Simulation summary

r²SCAN gives ZnNi$_3$Y$_4$ in Pmm2 a Re ε$_r$ at 633 nm wavelength of -4.9 and an imaginary part of the dielectric function at 633 nm of 18.
r²SCAN gives LiB$_{13}$C$_2$ in Imma a B 2p orbital occupancy per atom of 2.3, a C 2p orbital occupancy per atom of 3.5 and an occupied C 2p band centre relative to the VBM of -4.37 eV.
r2SCAN shifted to the HSE06 gap predicts that orthorhombic perovskite PbBaO$_3$ has a calculated offset of the absorption onset above the band gap of 0.55 eV, an absorption threshold for vertical transitions at α = 10 μm⁻¹ of 1.50 eV, an absorption coefficient at 589 nm from direct transitions of 13 per μm and an ideal solar cell efficiency for a 0.5 μm thick absorber with direct absorption only of 10.1 %.
HSE gives TlRbCl$_2$F$_2$ in Cmcm a calculated direct gap E$_g$^dir of 3.68 eV, a calculated band gap with SOC of 3.49 eV and a calculated smallest same-k valence-to-conduction gap with SOC of 3.69 eV.
r²SCAN predicts that SnAgYS$_3$ in C2/m has a distance between the nearest silver and sulfur atoms of 2.51 Å, a distance between the nearest yttrium and sulfur atoms of 2.72 Å and a distance between the nearest tin and sulfur atoms of 2.95 Å.
r²SCAN gives Au$_4$RhBa$_8$ in R$\bar{3}$m a shear modulus of elasticity of 8.0 GPa, a modulus of elasticity of 20.8 GPa, a Poisson's ratio of 0.30, a ρ of 5.85 g/cm3, a bulk modulus −V(∂P/∂V) of 17.5 GPa and a universal anisotropy index A^U of 0.19.
HSE gives TiInMgS$_4$ in Imma a calculated direct gap E$_g$^dir of 1.82 eV.
r2SCAN + spin-orbit coupling predicts that Co$_2$Na$_5$S$_5$ in I4mm has a Co orbital magnetic moment (spin quantization axis along c) of 0.087 Bohr magnetons and a m$_{orb}$(Co) for M ∥ a of 0.078 Bohr magnetons.
HSE predicts that B3 MgTe has a calculated band-gap energy of 3.33 eV. Experiment gives it a band gap of 3.5 eV (quoted in the Experimental column of Table 1).
r2SCAN shifted to the HSE06 gap gives CuF3 in R-3c an ordinary index n$_o$ at 589 nm (E ⊥ c) of 2.14 and a refractive index along the c axis at 589 nm of 2.19.
r2SCAN+U predicts that CrPbLiCl$_6$ in P$\bar{3}$1c has a maximum integrated spin magnetization within an atomic sphere of 2.75 Bohr magnetons.
r²SCAN predicts that IrFeY$_2$Si$_2$ in P$\bar{4}$m2 has a distance between the nearest iron and silicon atoms of 2.40 Å, a distance between the nearest iridium and silicon atoms of 2.40 Å and a distance between the nearest yttrium and iron atoms of 2.96 Å.
r²SCAN predicts that Mg2Rh4Si3 in Cmce has a Rh 4d orbital occupancy per atom of 8.6, a normalized first moment of the occupied Rh 4d projected density of states about E$_F$ of -3.03 eV, a Si 3p orbital occupancy per atom of 2.9 and a normalized first moment of the occupied Si 3p projected density of states about E$_F$ of -4.38 eV.
r2SCAN+rVV10 gives La$_6$As$_2$TeS$_3$ in C2/m an imaginary part of the interband dielectric function at 3 eV of 5.0 and an imaginary part of the interband dielectric function at 5 eV of 7.0.
r²SCAN predicts that LuNiGe2 in Cmcm has a reflectance at 450 nm of 47 %, a reflectance at 550 nm of 49 %, a reflectance at 633 nm of 48 % and a reflectance at 650 nm of 48 %.
r2SCAN+U predicts that V$_3$GaZn$_2$O$_8$ in R$\bar{3}$ has an electron DOS mass m$_{de}$ of 16 m_0, an electron effective density of states (Nc) at 300 K of 1.7e+21 cm^-3, an energy separation to the next conduction band of the same spin of 0.02 eV, a m$_h$* of 12 m_0, a valence-band density-of-states effective mass of 20 m_0 and an effective density of states in the valence band at 300 K of 2.3e+21 cm^-3.